## InTe [P6$_3$/mmc, no. 194]
revPBE+D3(BJ) results
C$_{33}$: 48.11 GPa
C$_{44}$: 10.94 GPa
Voigt-Reuss-Hill Poisson ratio ν$_{VRH}$: 0.267

## PbSnSTe [Pmm2, no. 25], +3% biaxial strain in the (001) plane
DFT-PBE results
mean atomic volume: 33.1 Å^3/atom

## AgNO$_2$ [Imm2, no. 44]
r²SCAN+D4 results
directionally averaged hole effective mass (harmonic mean): 1.623 m₀

## As$_3$Sb [Pm, no. 6], -0.8% uniaxial strain along [001]
DFT-PBEsol results
ΔE vs. the undeformed cell: 0.554 meV/atom
uniaxial stress (tension positive): -1.012 GPa

## NbMoSe$_4$, sheet, +0.8% biaxial strain in its plane
GFN1-xTB (tight binding) results
density of electronic states g(E) within roughly 0.2 eV on either side of the Fermi level: 0.731 states/eV per atom
ΔE vs. the undeformed cell: 1.077 meV/atom
average in-plane stress (tensile positive): 0.595 N/m

## Si2CGe [P-4m2]
MACE-MPA-0 (machine-learned potential) results
remark: doubtful: it relaxed to a cell whose proportions differ from the given one's by over 8%
mean atomic volume: 14.9 Å^3/atom

## NbRu [P4/mmm], -0.5% uniaxial strain along [110]
DFT-PBE results
lowest q = 0 optical phonon frequency ν$_{opt}$ (minus sign if imaginary): 132.8 cm-1

## B$_2$NP [P3m1, no. 156]
DFT-PBEsol results
cell length a: 2.876 Å
unit-cell parameter c: 4.853 Å
density: 3.183 g/cm³
average nearest-neighbor distance ⟨d$_{NN}$⟩: 1.689 Å
distance from phosphorus to the closest atom in its first coordination shell: 1.844 Å
largest P–ligand distance in the first coordination shell: 1.974 Å

## Li7NbO6 [R3], +3% biaxial strain in the (10-10) plane
DFT-PBEsol results
unit-cell parameter c: 14.96 Å
density: 2.964 g/cm³
average nearest-neighbor distance ⟨d$_{NN}$⟩: 1.932 Å
distance from oxygen to the closest atom in its first coordination shell: 1.873 Å
largest O–ligand distance in the first coordination shell: 2.139 Å
(10$\bar{1}$0) out-of-plane strain: -2.113 %

## Ga$_7$Te$_{10}$ [R32, no. 155], at 6 GPa
DFT-r2SCAN results
mean atomic volume: 27.6 Å^3/atom
measured: Ga7Te10 (R32) at ambient pressure: volume = 31.10 Å³/atom (diffraction)

## GeSiO$_4$ [Pc, no. 7]
DFT-PBEsol results
mean atomic volume: 15.3 Å^3/atom

## BaPd2P2 [P4/mmm]
PET-OMat-S (machine-learned potential) results
lowest q = 0 optical phonon frequency ν$_{opt}$ (minus sign if imaginary): 78.62 cm-1

## Y$_2$Sc$_3$N$_5$ [R$\bar{3}$m, no. 166], +1% biaxial strain in the (0001) plane
DFT (LDA) results
mean atomic volume: 12.3 Å^3/atom

## zinc-blende ZnO
BLYP results
remark: without LO-TO splitting
highest Γ-point phonon frequency: 346 cm-1
measured: ZnO (P63mc): highest zone-centre phonon = 552 cm⁻¹ (the silent B1 mode, at 10 K, by inelastic neutron scattering, on a single crystal)

## AuAlPt$_2$F$_{12}$ [P$\bar{1}$, no. 2]
WC results
remark: doubtful: it includes the strain energy of another functional's geometry
ΔH$_f$: -1.69 eV per atom

## Y$_6$ScGaN$_8$ [C2/m, no. 12]
HSEsol results
calculated band gap: 1.22 eV

## cubic perovskite SrTiO$_3$, +1% biaxial strain in the (111) plane
PET-MAD-S 1.6 (machine-learned potential) results
ΔE vs. the undeformed cell: 2.667 meV/atom
average of the two in-plane principal stresses (tension taken as positive): 3.544 GPa

## gamma′-NbCo$_3$, at 7.5 GPa
RPBE results
mean atomic volume: 11.8 Å^3/atom

## Ni2ReO6 [P42/mnm]
PBE+U results
magnetic moment per atom: 0.33 Bohr magnetons per atom

## SiO2 [P6222]
GW (G₀W₀@PBE) results
calculated smallest valence-to-conduction band gap at the same k-point: 8.853 eV
measured: SiO2 (P42/mnm): optical gap = 8.75 eV (single crystal, 290 K, optical absorption threshold)

## AlBN$_2$ [R3m, no. 160], -1% biaxial strain in the (0001) plane
PET-OMat-S (machine-learned potential) results
lowest q = 0 optical phonon frequency ν$_{opt}$ (minus sign if imaginary): 308.1 cm-1

## WMoS$_3$Se [Cm, no. 8], +3% biaxial strain in the (100) plane
GFN1-xTB (tight binding) results
directionally averaged hole effective mass (harmonic mean): 0.872 m₀
ΔE vs. the undeformed cell: 19.12 meV/atom
average of the two in-plane principal stresses (tension taken as positive): 5.546 GPa

## Na$_2$HfMoO$_6$ [R3, no. 146]
PBE0@PBE results
calculated band gap: 4.32 eV

## C1b AuMnSn
PET-OMat-S (machine-learned potential) results
mean atomic volume: 21.5 Å^3/atom

## AlIn$_2$GaO$_6$ [R3, no. 146]
vdW-DF2 results
remark: doubtful: it includes the strain energy of another functional's geometry
ΔH$_f$: -2.18 eV per atom

## TaNbC2 [R-3m]
DFT-r2SCAN results
density of electronic states g(E) within roughly 0.2 eV on either side of the Fermi level: 0.324 states/eV per atom
⟨v$_F$⟩: 7.495 10⁵ m/s

## ZnSn3O4 [I4mm], +2% uniaxial strain along [001]
r²SCAN+D3(BJ) results
mean atomic volume: 17.0 Å^3/atom

## Mo$_2$Ni$_3$Sn [P6$_3$/mmc, no. 194]
DFT-PBE results
cell length a: 4.911 Å
unit-cell parameter c: 7.919 Å

## ScCl$_3$, sheet
HSE03 results
calculated smallest valence-to-conduction band gap at the same k-point: 5.235 eV

## InAl$_2$AsP$_2$ [Cm, no. 8]
DFT-PBEsol results
total (electronic + ionic) dielectric constant: 12.0

## GaBNP [P$\bar{6}$m2, no. 187], +0.5% biaxial strain in the (0001) plane
PBE+D3(BJ) results
directionally averaged hole effective mass (harmonic mean): 0.248 m₀
ΔE vs. the undeformed cell: 1.270 meV/atom
average of the two in-plane principal stresses (tension taken as positive): 2.673 GPa

## Ca$_2$SnTiO$_6$ [Pmm2, no. 25]
DFT-HSE06 results
calculated smallest valence-to-conduction band gap at the same k-point: 4.909 eV